Simulation summary

Compound & Space group & Theory & Cell volume per atom [A^3/atom] & observed \\
\hline
neodymium aluminate & Cmcm, #63 & r²SCAN & 14.1 & NdAlO3 (R-3c): volume = 10.69 Å³/atom (diffraction) \\
Cs$_{2}$NaTlF$_{6}$ & Fm$\bar{3}$m, #225 & r²SCAN+rVV10 & 17.7 & - \\
Ga4 Hf2 N10 Na1 Sc3 & R3m, No. 160 & r²SCAN & 11.8 & - \\
Sc2Ge3Br12 & P-3 & r²SCAN+rVV10 & 29.9 & - \\
NbV$_{2}$O$_{6}$ & P4$_{2}$/mnm, #136 & r²SCAN & 10.5 & - \\
Cs$_{3}$Li$_{2}$MgPSeS & Pmn2$_{1}$, #31 & rev-vdW-DF2 & 27.6 & - \\
NaBaB$_{3}$O$_{6}$ & C222$_{1}$, #20 & GGA-PBEsol & 13.1 & - \\
Li$_{6}$Mg$_{6}$In$_{6}$Te$_{17}$Se & P1, #1 & r²SCAN & 33.2 & - \\
KLiRa$_{7}$Ni$_{7}$C$_{16}$ & Pm, #6 & r²SCAN & 22.2 & - \\
V$_{2}$Mo$_{3}$O$_{14}$ & P2$_{1}$/m, #11 & r²SCAN & 13.6 & - \\
SrPb$_{2}$S$_{3}$ & C2/m, #12 & r²SCAN+rVV10 & 26.7 & - \\
LaAlF$_{6}$ & R$\bar{3}$, #148 & r²SCAN & 11.4 & - \\